## CsCl-type GdRh
optB88-vdW results
volume per atom: 20.6 Å^3/atom
measured: volume = 20.27 Å³/atom (diffraction)